orthorhombic HgMn3S4 (Pmm2, no. 25) / PET-OMat-S (machine-learned potential) (remark: not the ground state) / atomic volume 23.4 Å³/atom
tetragonal MgSbAlTe4 (I-4, no. 82) / PET-OMAD-S (machine-learned potential) / atomic volume 32.9 Å³/atom
La2NiTiO6 (R-3) / CHGNet 0.3.0 (machine-learned potential) (remark: not the ground state) / atomic volume 12.3 Å³/atom
monoclinic C24H16S2 (P2_1, no. 4) / rVV10 / atomic volume 10.0 Å³/atom; vs experiment: volume = 10.48 Å³/atom (293 K, diffraction)
WTiSe4 (Cmmm) / PET-MAD-S 1.6 (machine-learned potential) / atomic volume 22.2 Å³/atom
TlGaSTe (P3m1), +3% biaxial strain in the (0001) plane / r2SCAN+D3(BJ) / atomic volume 29.9 Å³/atom
trigonal Yb2O2S (P-3m1, no. 164), at 6 GPa / SevenNet-l3i5 (machine-learned potential) / atomic volume 15.7 Å³/atom
stannite ZnCu2SiS4, +0.8% biaxial strain in the (110) plane / HSE06 / atomic volume 18.4 Å³/atom; vs experiment: unstrained ZnCu2SiS4 (Pmn21): volume = 18.26 Å³/atom (296 K, diffraction)
cubic ZnPd2Ag (Fm-3m, no. 225), started as Fm-3m / HSE06 / atomic volume 15.3 Å³/atom
orthorhombic IrCoTa (Pmm2, no. 25) / r²SCAN / atomic volume 14.0 Å³/atom
rhombohedral LiSbO3 (R-3c, no. 167) / r²SCAN / atomic volume 10.4 Å³/atom; vs experiment: LiSbO3 (Pnna): volume = 10.78 Å³/atom (diffraction)
monoclinic TaZrHfTiSe8 (Cm, no. 8), at 4 GPa / BEEF-vdW / atomic volume 22.4 Å³/atom
monoclinic C4H12Br4CuN2 (C2/c, no. 15) / HSE06+D3 / atomic volume 12.4 Å³/atom
cubic BiRhTe (P2_13, no. 198), at 3 GPa / r²SCAN / atomic volume 23.0 Å³/atom
orthorhombic GaAlNAs (Pmm2, no. 25), Pmm2 order with 67% unlike pairs / PBEsol / atomic volume 16.0 Å³/atom
orthorhombic InB3N3P (Amm2, no. 38) / GFN1-xTB (tight binding) / atomic volume 15.6 Å³/atom